Calculated properties

CaCrIrGe2 [I-4m2] by SevenNet-l3i5 (machine-learned potential) (remark: without LO-TO splitting) => ω_max(Γ) 255 cm-1
TaRh [Pm-3m, no. 221] by LDA (remark: without LO-TO splitting) => ω_max(Γ) 98 cm-1
MnIrCoGe [F-43m, no. 216] by MACE-MPA-0 (machine-learned potential) (remark: without LO-TO splitting) => ω_max(Γ) 230 cm-1
Ta2Co2SiGe [Pm, no. 6] by MACE-MPA-0 (machine-learned potential) (remark: without LO-TO splitting) => ω_max(Γ) 331 cm-1
Ti2MnAu2CoAl2 [P-4m2, no. 115] by PET-OMat-S (machine-learned potential) (remark: without LO-TO splitting) => ω_max(Γ) 330 cm-1
Mo3Al4 [I4/mmm] by SevenNet-l3i5 (machine-learned potential) (remark: without LO-TO splitting) => ω_max(Γ) 331 cm-1
W3CrO12 [Cm, no. 8] by PET-OMAD-S (machine-learned potential) (remark: without LO-TO splitting) => ω_max(Γ) 1023 cm-1
Cd3MgS3Se [Amm2] by MACE-MPA-0+D3(BJ) (machine-learned potential) (remark: without LO-TO splitting) => ω_max(Γ) 308 cm-1
SrMgLiSi2 [P42/mmc, no. 131] by PET-OMat-S (machine-learned potential) (remark: without LO-TO splitting) => ω_max(Γ) 394 cm-1
Rb2NbI6 [Fm-3m] by PBEsol (remark: without LO-TO splitting) => ω_max(Γ) 186 cm-1
Li3ClI2 [Imm2] by MACE-MPA-0 (machine-learned potential) (remark: without LO-TO splitting) => ω_max(Γ) 323 cm-1
Cu4Zn3 [Immm, no. 71] by PBEsol (remark: without LO-TO splitting) => ω_max(Γ) 230 cm-1
CeRuCr [Imma, no. 74] by PET-OMat-S (machine-learned potential) (remark: not the ground state; without LO-TO splitting) => ω_max(Γ) 234 cm-1
Ca3Zn3Hg [Imm2, no. 44] by PET-OMAD-S (machine-learned potential) (remark: without LO-TO splitting) => ω_max(Γ) 183 cm-1
Ag8Ga [I4/mmm] by GFN1-xTB (tight binding) (remark: without LO-TO splitting) => ω_max(Γ) 151 cm-1
Co2TiSi2 [I4/mmm, no. 139] by PET-OMat-S (machine-learned potential) (remark: without LO-TO splitting) => ω_max(Γ) 528 cm-1
Ti2FeIrCo2Al2 [P-4m2, no. 115] by SevenNet-l3i5 (machine-learned potential) (remark: without LO-TO splitting) => ω_max(Γ) 389 cm-1
Mg4PbP2Bi2 [P4/mmm, no. 123] by PET-OMat-S (machine-learned potential) (remark: without LO-TO splitting) => ω_max(Γ) 342 cm-1
CdGaAlSe3Te [P1, no. 1] by PET-MAD-S 1.6 (machine-learned potential) (remark: without LO-TO splitting) => ω_max(Γ) 354 cm-1
Tl2MnF4 [I4/mmm, no. 139] by SevenNet-0 (machine-learned potential) (remark: without LO-TO splitting) => ω_max(Γ) 402 cm-1
Nb2Se [P4/nmm, no. 129] by HSE06+D3(BJ) (remark: without LO-TO splitting) => ω_max(Γ) 287 cm-1
SrCuO2 [Cmmm] by MACE-MPA-0 (machine-learned potential) (remark: without LO-TO splitting) => ω_max(Γ) 534 cm-1; vs experiment: SrCuO2 (Cmcm): highest zone-centre phonon 580 cm⁻¹ (single crystal, polarized far-infrared reflectivity fit)
C5H8Cl8Ta2O5 [P21/c] by PET-OMat-S+D3(BJ) (machine-learned potential) (remark: without LO-TO splitting) => ω_max(Γ) 3143 cm-1
NbGe2O6 [P-31m, no. 162] by MACE-MPA-0 (machine-learned potential) (remark: without LO-TO splitting) => ω_max(Γ) 576 cm-1
NaCd2InSe4 [I-42m, no. 121] by PBEsol (remark: without LO-TO splitting) => ω_max(Γ) 208 cm-1
CSe2 [P42/mnm, no. 136], under 6 GPa by optB88-vdW (remark: without LO-TO splitting) => ω_max(Γ) 1245 cm-1
SnTa2Se4 [C2/m] by PET-OMat-S (machine-learned potential) (remark: without LO-TO splitting) => ω_max(Γ) 245 cm-1
MgZrTe2 [P63/mmc] by MACE-MPA-0+D3(BJ) (machine-learned potential) (remark: without LO-TO splitting) => ω_max(Γ) 236 cm-1
CuBi2S4 [C2/m, no. 12] by MACE-MPA-0 (machine-learned potential) (remark: without LO-TO splitting) => ω_max(Γ) 304 cm-1
Mg2Sb2O7 [C2/m] by PBEsol (remark: without LO-TO splitting) => ω_max(Γ) 932 cm-1
Co2Ag2CuRh [C2/m, no. 12] by PET-OMat-S (machine-learned potential) (remark: without LO-TO splitting) => ω_max(Γ) 247 cm-1
TaNbC2 [P-6m2], at 10 GPa by r2SCAN (remark: without LO-TO splitting) => ω_max(Γ) 766 cm-1